Simulation summary

Task: estimate the rev-vdW-DF2 result for SnGe6Se3Te4 in R3m, rhombohedral (+0.75% (0001) biaxial strain).
Answer: harmonic mean of the directional hole effective masses 0.877 m_0, strain-induced change in total energy 0.727 meV atom⁻¹ and average in-plane normal stress (+ tensile, − compressive) 0.644 GPa

Task: estimate the PBEsol result for FePd6Co in P4/mmm (remark: doubtful).
Answer: magneto-crystalline anisotropy energy per atom (positive values indicate an easy axis) -0.046 meV atom⁻¹ and magneto-crystalline anisotropy energy (MAE) per volume (positive values favour an easy axis) -0.527 MJ/m³

Q: What does PBEsol give for LaNbB4 in P6/mmm?
A: The V/N is 11 Å³/atom.

Task: estimate the r2SCAN result for Ag2GeS3 in Cc, monoclinic (remark: doubtful: it includes the strain energy of another functional's geometry).
Answer: E_f -0.3 eV per atom
As measured, Ag2GeS3 (Cmc21) has a formation enthalpy of -198 kJ/mol (298 K, EMF).

Task: estimate the PBEsol result for CsCl-type YSb.
Answer: V/N 26 Å³/atom
Measurements on YSb (Fm-3m) find a volume of 29.28 Å³/atom (diffraction).

Task: estimate the PBEsol result for Co7In in Fm-3m (remark: doubtful: two programs disagree under PBEsol).
Answer: Voigt-Reuss-Hill Poisson ratio ν_VRH 0.327

Task: estimate the rVV10 result for YPt5 in Cm, monoclinic (at the lattice parameters of PuPt5).
Answer: average DOS within approximately ±0.4 eV of the Fermi level 0.841 states/eV per atom

Task: estimate the r2SCAN result for AgLiMnAsTe4 in I-4, tetragonal.
Answer: average DOS within approximately ±0.2 eV of the Fermi level 0.148 states/eV per atom, DOS spin polarization near EF -22.49 % and maximum atom-resolved spin moment 4.229 μB

Q: What does optPBE-vdW give for Pt2B in Pnnm (at 4 GPa)?
A: The average DOS within approximately ±0.2 eV of the Fermi level is 0.242 states/eV per atom.

Q: What does PBEsol give for Li2HgSiS2Se2 in Ama2, orthorhombic?
A: The V/N is 22 Å³/atom.

Task: estimate the RPA@r2SCAN result for ZrSn2Se3S3 in R3, rhombohedral.
Answer: E_f -0.8 eV per atom

Task: estimate the HSE06 result for Pd9AuSn2 in P4/mmm, tetragonal.
Answer: V/N 16 Å³/atom

Q: What does optB88-vdW give for Pb3Cd3S2Se4 in P-3m1 (remark: doubtful: it includes the strain energy of another functional's geometry)?
A: The E_f is -0.6 eV per atom.

Q: What does GAM give for Ti3TaZn2C2 in P3m1, trigonal?
A: The average DOS within approximately ±0.2 eV of the Fermi level is 0.614 states/eV per atom.

Task: estimate the PBEsol result for Sn3GeTe4 in P2/c (remark: doubtful: the gap is so narrow that the bands may be crossed or inverted).
Answer: calculated minimum direct band gap 0.117 eV

Task: estimate the Stillinger-Weber (force field) result for Cd4HgZnTe6 in P3m1, trigonal (+3% [0001] uniaxial strain, lateral dimensions fixed).
Answer: strain-induced change in total energy 6.488 meV atom⁻¹ and uniaxial tensile stress (negative in compression) 2.089 GPa

Q: What does HSE06 give for Ta7Mo in Pmmm, orthorhombic (remark: doubtful: it includes the strain energy of another functional's geometry)?
A: The E_f is -0.1 eV per atom.

Q: What does PET-OMat-S (machine-learned potential) give for Au2Ni3B2 in C2/m, monoclinic?
A: The Voigt–Reuss–Hill shear modulus is 58.34 GPa, the VRH Young's modulus is 158.1 GPa, the Voigt-Reuss-Hill Poisson ratio ν_VRH is 0.355, the longitudinal acoustic velocity (polycrystalline average) is 4.552 km s⁻¹, the transverse sound velocity vt of the polycrystalline aggregate is 2.159 km s⁻¹ and the Debye temperature from elastic wave velocities is 323.1 K.

Q: What does HSE12 give for ordered Hf0.75Ti0.25RhSi in Pm, monoclinic?
A: The calculated energy band gap is 0.0 eV.

Q: What does DD-r2SCANH give for TlNbF8 in Amm2, orthorhombic (at the lattice parameters of ScNbF8)?
A: The calculated minimum direct band gap is 6.769 eV.

Q: What does HSE06 give for NbIrCo in P63/mmc, hexagonal?
A: The calculated energy band gap is 0.0 eV.

Q: What does r2SCAN+rVV10 give for Ti2ZrMoSe8 in C2/m, monoclinic (+1.5% (100) biaxial strain)?
A: The maximum distance from Se to its first-shell neighbors is 2.672 Å and the out-of-plane strain ε⊥ for the (100) orientation is -1.353 %.

Task: estimate the r2SCAN result for ordered Nb2.5Ta0.5W2 in P4/mmm, tetragonal.
Answer: average DOS within approximately ±0.2 eV of the Fermi level 0.822 states/eV per atom, c11 349.9 GPa, c12 171.9 GPa, c13 167.8 GPa and c33 332.7 GPa

Task: estimate the B3LYP result for CuBC4N4 in P-43m (-1% biaxial strain in the (110) plane) (remark: doubtful: the step to a band edge, which was taken from another method's bands, may not hold here).
Answer: calculated minimum direct band gap 5.300 eV

Task: estimate the MGGAC result for NiRu3Co2 in Amm2, orthorhombic.
Answer: average DOS within approximately ±0.2 eV of the Fermi level 1.068 states/eV per atom, DOS spin polarization near EF -2.66 % and maximum atom-resolved spin moment 1.908 μB

Task: estimate the PBEsol result for Cs2TlBr3 in Immm.
Answer: E_f -1.6 eV per atom

Q: What does r2SCAN-L give for Ni2In in Cmcm (+3% uniaxial strain along [100], other dimensions held)?
A: The calculated energy band gap is 0.0 eV.

Q: What does HSE06 give for Sc3Ag3VS8 in R-3m?
A: The magnetic moment is 0.1 Bohr magnetons per atom.

Task: estimate the MVS result for CrPd9Ag2 in P4/mmm (spins alternating (100) planes) (remark: doubtful).
Answer: magnetic moment 0.0 Bohr magnetons per atom

Task: estimate the r2SCAN result for Co2Ru2Ni3 in R3m, rhombohedral (remark: doubtful: it includes the strain energy of another functional's geometry).
Answer: E_f 0.1 eV per atom

Q: What does TM give for Nb3Ru6Ti2Al in Immm, orthorhombic?
A: The calculated energy band gap is 0.0 eV.

Q: What does SevenNet-l3i5 (machine-learned potential) give for GaGeBi2 in Fm-3m, cubic?
A: The V/N is 26 Å³/atom.